compound  space group  case  method  remark  result  expt.
the gas-phase ion-pair formation e⁻ + SbCl2(SMe) → SbCl(SMe)⁺ + Cl⁻ + e⁻  -  -  PBE0-D3(BJ)//ωB97X-D3(BJ)  not checked against measurements  thermochemical threshold at 0 K 7.32 eV  -
solid Ga2(C2H4S2)2(Me)2 (C2H4S2 has SMILES [S-]CC[S-])  -  P-1 molecular crystal with 1 formula unit in the primitive unit cell  rev-vdW-DF2  this method missed its lab check on differences between like compounds; melting and decomposition are ignored; this method overstates metal-organics' vapor pressures, on average over tenfold; a free molecule has an imaginary mode; this functional's sublimation energies depend on the pseudopotentials  log10(p_vap/Pa) at 25 °C -5.4; log10(p_vap/Pa) at 125 °C 0.1; log10(p_vap/Pa) at 175 °C 1.9; log10(p_vap/Pa) at 225 °C 3.4; sublimation temperature T_sub at a vapour pressure of 1 mmHg 455 K  -
(111)-oriented CoSi2 with a bare surface ending in the atomic planes Si, Co, Si  -  Cl atom (in Cl2W; bonded to W) of reacted WCl5 (split into Cl2W (on Co and Si), 2 × Cl (on Si) and Cl (on Co and Si)), adsorbate coverage of 0.91 per nm²  r2SCAN ΔSCF on r2SCAN+rVV10 geometries  not checked against measurements; other products may be lower  Cl 2p3/2 BE shift (after adding the work function of the surface without adsorbates, reference: Cl attached to H in HCl vapor) -4.15 eV; Cl 2p3/2 XPS shift due to initial-state effects, relative to H-bound Cl in HCl vapor, after adding the work function of the surface without adsorbate -0.21 eV; final-state contribution to the Cl 2p3/2 core-level shift relative to Cl bonded to H in gas-phase HCl, with the work function of the adsorbate-free surface added -3.94 eV  -
wurtzite GaN  P63mc  As on N's site next to a vacancy of N, in its lowest form at each charge  DD-r2SCAN  not checked against measurements  lowest principal value of the defect elastic dipole, q = -1, Fermi energy at the valence-band maximum (expansion positive) 8.6 eV; P_2 (principal elastic dipole components ordered P_1 ≤ P_2 ≤ P_3, positive = expansive), q = -1, E_F = E_VBM 16.0 eV; largest elastic dipole eigenvalue at charge -1, Fermi energy at the valence-band maximum (positive if the lattice expands) 34.5 eV  -
BH2N(C(CH3)(NCH3))(CH3) adsorbed on Co(0001)  -  -  optB88-vdW//rev-vdW-DF2  the same calculation in rev-vdW-DF2 missed its lab check on binding energies  harmonic Gibbs free energy of adsorption at 10 Pa and 200 °C -0.80 eV; harmonic Gibbs free energy of adsorption at 10 Pa and 300 °C -0.48 eV; harmonic Gibbs free energy of adsorption at 10 Pa and 400 °C -0.16 eV  -
interstitial H near the interface of SiO2 on Si0.75Ge0.25(001) strained to Si  -  3.9 Å into the Si0.75Ge0.25 from interface 2, bonded to 2 Si at charge +1, bonded to 1 Si at charge -1  hybrid DFT (HSE06)  one site in one model; a metastable level; this method missed its lab check  Franck–Condon (vertical) charge transition level, +1 → 0, above the Si0.75Ge0.25 valence band edge 0.70 eV; reorganisation energy released in charge state 0 after vertical charge transition from +1 0.12 eV; Franck–Condon (vertical) charge transition level, 0 → +1, above the Si0.75Ge0.25 valence band edge 0.44 eV; reorganisation energy released in charge state +1 after vertical charge transition from 0 0.15 eV; total mass-weighted displacement, +1/0 1.6 amu^½ Å  -
gas-phase dissociation SnMeI⁺ → SnI + CH3⁺  -  -  ωB97M-V//ωB97X-D3(BJ)  not checked against measurements  dissociation energy (T = 0 K) 3.76 eV  -
C  Fd-3m  substitutional bromine atom (Br_C), charge state +1, free-carrier scattering neglected, defect concentration 1 × 10²⁰ cm⁻³  HSE06 (partly with r2SCAN force constants) + T-matrix and Boltzmann transport  the same calculation in r2SCAN missed its lab check on dopants that give free carriers; from a small supercell, whose images affect the defect strongly; the force constants are rough  LTC at 300 K with the defect modelled solely by its mass difference ΔM 638 W/mK; κ_L (300 K, defect IFC perturbation only) 586 W/mK  -
an adlayer of NH on W(110)  -  1.14 nm² cell  rev-vdW-DF2  the surface itself rearranges; a forced packing, past saturation  adlayer formation energy per adsorbate at 14.9/nm², with gaseous NH3 and H2 as reference states -1.04 eV; adlayer formation energy per adsorbate at 15.8/nm², with gaseous NH3 and H2 as reference states -0.83 eV  -
amorphous In-Ga-Zn oxide (In:Ga:Zn = 1:1:2)  -  In atom (bonded to 5 O; 3.43 Å from the defect) at interstitial H (charge +1; as a hydroxyl; nearest metals Zn at 2.4 Å, Zn at 2.6 Å, Zn at 2.9 Å, In at 2.9 Å and In at 3.4 Å)  DFT (r2SCAN)  such values missed their lab check, which had only other elements; a learned potential made the glass  ¹¹⁵In C_Q 268 MHz; asymmetry η_Q of the quadrupole coupling tensor 0.29  -
I in place of one Al atom in the top plane of the Al-terminated RuAl(100) surface  -  -  r2SCAN+rVV10 on rescaled rev-vdW-DF2 geometries  the same calculation in rev-vdW-DF2 missed its lab check on pure metals; metastable, as the impurity lies lower away from the site  incorporation energy of I in place of Al (I supplied by gaseous HI minus ½ H2, displaced atom going to crystalline Al) 1.26 eV; energy of the impurity at this site relative to the same kind of site 5.8 Å deep (negative means more stable here) -1.98 eV  -
reaction Mo(acac)3* + O* → Mo(acac)2* + CH3C(O)2CHC(CH3)O* on Mo(110)  -  acac: acetylacetonate  RPBE//rev-vdW-DF2  this method puts whole depositions too far uphill  reaction energy with each species adsorbed separately 0.93 eV  -
(0001) LaF3  -  reaction La* + 3 F* + 2 iPrOH(g) → La vacancy + LaF(OiPr)2(g) + 2 HF(g) at a top La atom (originally bonded to 9 F), 1.33 nm^2 surface supercell  RPBE//r2SCAN+rVV10  r2SCAN+rVV10 missed its lab check on which materials etch  net reaction energy per atom removed 4.44 eV  -
MgO in the rock-salt structure with Be occupying 1 of the 16 Mg sites in the cell  -  (111) film at -1% biaxial strain, space group Cm, pseudocubic axes a ≤ b ≤ c, single domain at 0 K and fixed strain  r2SCAN+rVV10 with PBEsol's Born charges and ε∞  this method missed its lab check; r2SCAN+rVV10 misses the rise in permittivity seen in real (Be,Mg)O films  orientationally averaged static dielectric constant 9.57; static dielectric constant ε_s normal to the film plane 10.1; ε_s along a 9.48; b-axis static k value 9.48; static dielectric tensor component ε_cc 9.75  -
bilayer H-MoTe2 at 0° twist with one layer sliding from the AbA BcB to the AbA CaC configuration  -  with +4% biaxial strain applied, stacking notation starts at the bottom, capitals mark anions  optB86b-vdW  the same calculation in r2SCAN+rVV10 missed its lab check; sensitive to the choice of valence shells  width of a shear domain wall in the Frenkel–Kontorova model 2.70 nm  -
Ru (0001), bare  -  bis(ethylcyclopentadienyl)ruthenium adsorbed on a full inhibitor layer of benzaldehyde (bound by benzaldehyde → C7H5O* + ½ H2; 2.5 per nm²), less one molecule per cell,, 10 Pa gas pressure, 1.57 nm² cell  transition-state theory on optB88-vdW//r2SCAN+rVV10  not checked against measurements; with estimated vibrations  log10 of the equilibrium fractional coverage by the intact molecule at 250 °C, ignoring reactions -2.3  -
alpha-quartz SiO2  P3221  N on O's site next to interstitial Cu, charge -1, spin 1/2, about C1 symmetry, nucleus: Si with 4 O at 1.65 to 1.74 Å and 1 Cu at 2.31 Å, 2.31 Å from the atom with the most spin  DD-PBE0 on HSE06 geometries  this charge is never the stable one; the isotropic part lacks core polarization  Fermi-contact hyperfine coupling a for silicon-29 -422 MHz; anisotropic part b of the silicon-29 hyperfine interaction (where A∥ = a + 2b) -27.8 MHz  -
amorphous Al2SiO5 network  -  reaction Si-O + HF → Si-F + H-O of one molecule with one Si-O bond, one scissile bond (1.57 Å, chosen for a low TS), attacked Si center bound to 4 O, leaving-group O to 1 Si and 1 Al at 121° to the scissile bond  PBE0-D3(BJ) on r2SCAN+rVV10 geometries  a learned potential made the glass  theoretical E_g (Γ point, unreacted cell without the molecule) 6.62 eV; theoretical band gap E_g of the simulation cell (Γ point, pre-reactive complex) 6.63 eV  -
aqueous cleavage of the B-N bond of B(OH)2-NHBH2 (a cluster model of boron nitride) by water (helped by H3PO4)  -  3 additional explicit H₂O, etchant at 1 mol L⁻¹, associative reaction path  ωB97M-V/SMD//B3LYP-D4  this method missed its lab check; the change with temperature is unreliable  Gibbs free energy barrier at 80 °C (largest rise from the reactants or any preceding minimum) 95.9 kJ/mol; log10(k_Eyring/s⁻¹) per bond at 80 °C with 1 mol/L etchant -1.3; Gibbs free energy barrier at 160 °C (largest rise from the reactants or any preceding minimum) 111.4 kJ/mol; log10(k_Eyring/s⁻¹) per bond at 160 °C with 1 mol/L etchant -0.5  -
Au2Ga  Cmc2_1  lattice constants a < c < b  DFT (r2SCAN)  -  a 3.366 Å; b 17.844 Å; length of lattice vector c 6.870 Å  a = 3.199, b = 18.023, c = 6.999 Å (diffraction, on the paper's own axes)
Sn-doped polar orthorhombic (Pca2_1) ZrO2 with Sn on 6.25% of the cation sites and uncompensated vacancies on 1.56% of the O sites  -  relaxed lattice parameters and positions (zero stress), one Zr30Sn2O63 SQS, no configurational averaging  DFT-PBEsol  not checked against measurements  theoretical E_gap (counting any defect levels) 2.33 eV  -
amorphous InGaZnO4 generated with a cooling rate of 270 K/ps  -  Ga atom (bonded to 4 O; 3.41 Å from the defect) at an O vacancy (charge 0; the missing O was bonded to 1 In, 1 Ga and 2 Zn; nearest metals Ga at 1.5 Å, Zn at 1.8 Å, In at 2.3 Å, Zn at 2.6 Å and Ga at 3.4 Å)  DFT (r2SCAN)  such values missed their lab check; a learned potential made the glass; the structure isn't a minimum in HSE06; includes a lasting rearrangement of the glass  gallium-71 quadrupolar coupling C_Q 20.7 MHz; asymmetry η_Q of the quadrupole coupling tensor 0.34  -
the second transition state in the aqueous cleavage of the Si-O bond of Si(OSiH3)2F-OSiH3 (a cluster model of SiO2) by acid hydrolysis with H3O⁺  -  3 further explicit waters, etchant at 1 mol/L, associative path; at this point: Si-O breaks and 2 H transfers  ωB97M-V/SMD//B3LYP-D4  -  WBI of the Si–O bond to the leaving group 0.19; intrinsic atomic orbital partial charge on the central silicon atom 1.98 e; IAO charge on the leaving O -0.87 e  -
cubic scandium trialuminide  Pm-3m, #221  Na at the Sc position, rich conditions defined by equilibrium with the elemental solids or by vacancy formation energies falling to zero, other intermetallic or compound phases disregarded  PBEsol on r2SCAN geometries  not checked against measurements  Na impurity formation energy in the Al-rich limit, referenced to bulk Na 0.72 eV; Na impurity formation energy in the Sc-rich limit, referenced to bulk Na 2.61 eV  -
the reaction SiH3OCH(CH2N(CH3)2)(CH3)* → dmap* + SiH3* on Ni-terminated δ-Ni2Si(100) (axes b < a < c)  -  dmap: 1-dimethylamino-2-propoxide  optB88-vdW//rev-vdW-DF2  not checked against measurements  reaction energy with each species adsorbed separately 0.12 eV  -
Si-I  -  nitrogen–antimony complex (N_Si–Sb_Si), q = 0, C3v  DFT (r2SCAN)  -  average distance between the defect N and its 3 neighbouring Si atoms in a supercell of 64 lattice sites sampled at a single k-point 1.840 Å; net μ_spin 0 Bohr magnetons  -
Mo2C  Pbcn  vacancy-assisted copper migration, on the Mo site, paired with a V_Mo, axes a < c < b  DFT (r2SCAN)  not checked against measurements  impurity–vacancy binding energy (positive if attractive) 0.32 eV  -
elementary step Al(CH3CH(CH2)CH3)2* + TiBr4* → Al(CH3CH(CH2)CH3)2Br* + TiBr3* over Al3Ti(110) with Al termination  -  -  RPBE//rev-vdW-DF2  this method puts whole depositions too far uphill; the program warned about an electronic state  reaction energy with each species adsorbed separately 0.27 eV  -
the reaction AlCpCl* → Al(Cp)* + Cl* on Al/Rh-terminated RhAl(110)  -  -  harmonic transition-state theory on optB88-vdW//rev-vdW-DF2  the same calculation in rev-vdW-DF2 missed its lab check on barriers  decadic logarithm of the forward rate coefficient in s⁻¹ at 200 °C 8.9; decadic logarithm of the forward rate coefficient in s⁻¹ at 300 °C 9.8; decadic logarithm of the forward rate coefficient in s⁻¹ at 400 °C 10.5; lg(k_rev/s⁻¹) at 300 °C, site-normalised, unit coverages 9.4  -
gas-phase dissociative ionization e⁻ + AuMe(PH3) → Au(PH3)⁺ + CH3 + 2 e⁻  -  -  B2GP-PLYP-D3(BJ)//ωB97X-D3(BJ)  not checked against measurements  thermochemical threshold at 0 K 9.74 eV  -
gas-phase reaction Ru(EtCp)Me(CO)2 + H2 → RuHMe(CO)2 + EtCpH  -  -  CCSD(T)//PBE0-D3(BJ)  not checked against measurements  heat of reaction at 298 K (ΔH, negative if exothermic) 246.1 kJ/mol  -
decomposition of adsorbed Al(C2H5)3 to adsorbed Al(C2H5)2 and adsorbed C2H5 on Al-terminated θ-CuAl2(001)  -  -  harmonic transition-state theory on rev-vdW-DF2  this method missed its lab check on barriers; the saddle has no imaginary mode on a rigid slab  decadic logarithm of the forward rate coefficient in s⁻¹ at 200 °C 9.9; decadic logarithm of the forward rate coefficient in s⁻¹ at 300 °C 10.2; decadic logarithm of the forward rate coefficient in s⁻¹ at 400 °C 10.4; lg(k_rev/s⁻¹) at 300 °C, site-normalised, unit coverages 8.7; log10 of the reaction probability per gas-surface collision at 300 °C 0.0  -